We ran PBE+D3(BJ) on the Se_Cl defect in zirconium nitride chloride in R-3m (1/8 substitution) and found that its ΔE_sub is 2.90 eV.

When a (001)-oriented surface of Fe-Co-Ni compound Fe2Co2Ni in C2/m (film thickness 5.5 Å) is calculated with vdW-DF-C09, the net spin moment is 1.96 μB/atom.

We ran PBEsol+D3(BJ) on the (100) surface of Ga2AlP3 in I-4m2 (7.7 Å film) and found that its valence band maximum below the vacuum level is 5.50 eV.

When the (001) alpha-sodium metavanadate surface (film thickness 11.2 Å) is calculated with CHGNet 0.3.0 (machine-learned potential), the surface formation energy is 0.35 J m-2.

We ran DFT (PBE) on the Co-Au-Tl-Al compound CoAuTl2Al2 in R-3m and found that its a is 4.219 Å, its lattice constant c is 25.30 Å, its calculated density is 9.179 g/cm³, its mean nearest-neighbour (NN) spacing is 2.599 Å and its shortest nearest-neighbor distance is 2.479 Å.

We ran DFT (PBE) on the (110) rock-salt rubidium bromide surface (film thickness 14.9 Å) and found that its surface formation energy is 0.19 J m-2.

When BaCaSn2O6 in Fm-3m is calculated with r2SCAN meta-GGA, the atomic volume is 13.6 Å³/atom.

When ZnTe in F-43m is calculated with bond-order (force field), the atomic volume is 27.4 Å³/atom. In the lab, it shows a volume of 28.22 Å³/atom (diffraction).

We ran MS2 on Nb2Pt2SSe7 in Pm and found that its D(E) averaged from about 0.4 eV below to about 0.4 eV above EF is 0.391 states/eV per atom.

We ran DFT (PBE) on the Vac_Ge[0] defect in GeSiN2O in Cm (30-atom supercell) and found that its net μ_spin per cell is 4 μ_B and its largest atomic spin magnetic moment is 0.399 μ_B.

When the (001) surface of Ta2NbC3 in Immm (14.3 Å film) is calculated with DFT (PBE), the mean nearest-neighbour (NN) spacing is 2.189 Å, the separation of the film's two opposite outermost atomic planes is 12.72 Å and the shortest nearest-neighbor distance is 2.097 Å.

When a (110)-oriented surface of Ru-Ni-Al compound RuNiAl2 in P4/mmm (film thickness 10.5 Å) is calculated with DFT (PBE), the vacuum work function is 4.79 eV.

When the (11-20) Hg2SeTe surface in P3m1 (film thickness 11.2 Å) is calculated with DFT (PBE), the CBM depth below vacuum is 4.53 eV.

We ran PBE0+D3(BJ)-ATM on the (11-20) surface of wurtzite GaSb in P63mc (12.8 Å film) and found that its calculated bandgap is 1.84 eV. As measured, GaSb (P63mc) has a band gap of 0.84 eV (nanostructure, monochromated valence EELS onset).

We ran r2SCAN meta-GGA on the (100) tetragonal strontium titanate surface (film thickness 5.5 Å) and found that its CBM depth below vacuum is 2.17 eV. When SrTiO3 (Pm-3m) is measured, the electron affinity is 3.9 eV.

We ran DFT (PBE) on the (001) surface of Cr3S4-type FeTi2S4 in C2/m (15.8 Å film) and found that its mean nearest-neighbour (NN) spacing is 2.376 Å, its separation of the film's two opposite outermost atomic planes is 13.79 Å and its shortest nearest-neighbor distance is 2.282 Å.

We ran DFT (PBEsol) on the (11-20) alpha-beryllium oxide surface (film thickness 8.1 Å) and found that its mean nearest-neighbour (NN) spacing is 1.587 Å, its separation of the film's two opposite outermost atomic planes is 6.689 Å and its shortest nearest-neighbor distance is 1.524 Å.

We ran DFT (PBE) on CaGeSi in R3m and found that its D(E) averaged from about 0.2 eV below to about 0.2 eV above EF is 0.193 states/eV per atom and its average electron speed at the Fermi level is 4.263 10⁵ m/s.

We ran DFT (PBEsol) on the N_O defect (site 3 of 3) in GeSn3O8 in Immm (1/16 substitution) (remark: doubtful: it includes the strain energy of another functional's geometry) and found that its ΔE_sub is 4.44 eV.

When a (100)-oriented surface of CaZn2Si2 (calcium zinc silicide) in Imm2 (film thickness 4.1 Å) is calculated with PBE+D3(BJ), the vacuum work function is 3.90 eV.

When the Vac_O[0] defect (site 3 of 4) in GeSiO4 in P21 (24-atom supercell) is calculated with HSE06@PBE, the calculated largest energy gap near the Fermi level is 6.014 eV and the calculated ε(lowest unoccupied) − ε(highest occupied) is 6.014 eV.

When the (010) Na2Bi2S3Te surface in Cm (film thickness 8.3 Å) is calculated with DFT-LDA, the valence band maximum below the vacuum level is 4.99 eV.

When P substituting for Se (next to 3 W) in NbWSe4 in P-6m2 (25% P) is calculated with DFT-LDA (remark: doubtful), the D(E) averaged from about 0.4 eV below to about 0.4 eV above EF is 0.652 states/eV per atom.

When a neutral Pd interstitial in Ir2PtPdSi4 in Pm (32-atom cell) is calculated with DFT (PBEsol), the maximum host-atom displacement is 0.341 Å.